ZrB (Cmcm) was studied in revTPSS (remark: doubtful: it includes the strain energy of another functional's geometry), where its formation energy from the elements equals -0.77 eV atom⁻¹.

Within PBEsol, AuRh2Ge (P4/mmm) (on the lattice of Rh2CuGe) is found to have a lowest Γ-point phonon frequency excluding acoustic modes (imaginary reported as negative) of 36.29 cm^-1.

RuNi3Ge2 (P4mm) was studied in r2SCAN, where its cell volume per atom equals 12.5 Å3/atom.

Within r2SCAN, langasite-type Ca3Ga3Si2NbO14 is found to have a calculated energy gap of 4.21 eV.

wolframite-type MgMoO4 (P2/c) (-1.2% biaxial strain in the (001) plane) was studied in r2SCAN+rVV10, where its cell volume per atom equals 10.6 Å3/atom. In the lab, unstrained MgMoO4 (C2/m) shows a volume of 13.23 Å³/atom (293 K, diffraction).

Within MACE-MPA-0 (machine-learned potential), Bi2Sc6SbS3 (C2/m) (+1.6% uniaxial strain along [010], other dimensions held) (remark: without LO-TO splitting) is found to have a highest optical phonon frequency at Γ of 279 cm^-1.

scheelite LuNbO4 (I41/a) was studied in r2SCAN, where its orientationally averaged electronic relative permittivity εr,∞ equals 4.590, its long-wavelength refractive index n∞ averaged over polarisation directions equals 2.142 and its optical birefringence (extraordinary minus ordinary) equals -0.078.

Bi4Pb2ZnCd (I-4) was studied in PET-OMAD-S (machine-learned potential), where its formation energy from the elements equals 0.18 eV atom⁻¹.